Calculated properties

AlSb4Sc2Y (space group Pmmm, no. 47), at 5 gigapascals by PBEsol → density of states within about 0.2 eV of the Fermi level 0.272 states/eV per atom
Ga3N2Sb (space group P3m1, no. 156) by PBE (remark: doubtful) → density of states within about 0.2 eV of the Fermi level 0.222 states/eV per atom
Ba2FeO6Zr (space group Fm-3m, no. 225) by r2SCAN → density of states within about 0.2 eV of the Fermi level 0.158 states/eV per atom, spin polarisation near the Fermi level 100 %, largest spin moment on one atom 3.476 μB
PbSiCSn (space group R3m) by rVV10 → density of states within about 0.2 eV of the Fermi level 0.388 states/eV per atom, mean Fermi velocity 7.670 10⁵ m/s
rock-salt VC (space group Fm-3m) by LDA (VWN) → density of states within about 0.2 eV of the Fermi level 0.570 states/eV per atom, mean Fermi velocity 4.617 10⁵ m/s
FeNi (space group Pm-3m, no. 221) by PBE → density of states within about 0.2 eV of the Fermi level 1.520 states/eV per atom, mean Fermi velocity 2.525 10⁵ m/s, spin polarisation near the Fermi level -79.98 %, largest spin moment on one atom 2.939 μB [lab value: FeNi (alloy, Fm-3m): ordered moment = 2.6 μB (for Fe, neutron diffuse scattering)]
CoFe (space group Cm, no. 8), +0.8% uniaxial deformation along [100] by PBEsol → density of states within about 0.2 eV of the Fermi level 0.799 states/eV per atom, spin polarisation near the Fermi level -61.06 %, largest spin moment on one atom 2.596 μB, energy relative to the unstrained cell 0.350 meV/atom, uniaxial stress, positive in tension 1.536 GPa [lab value: unstrained CoFe (Pm-3m): ordered moment = 2.9 μB (for Fe)]
copper indium oxide (CuInO2) (space group P3m1, no. 156), same cell size and shape as CuGaO2 by PBE+U → density of states within about 0.2 eV of the Fermi level 0.388 states/eV per atom, mean Fermi velocity 2.099 10⁵ m/s